Calculated properties

PBEsol predicts that Zr6MnInBi (space group P-6) has a V/N of 21 Å^3/atom.
EAM (force field) gives A15 AuTa<sub>3</sub> a V/N of 19 Å^3/atom. In experiments on it, the volume is 17.78 Å³/atom (diffraction).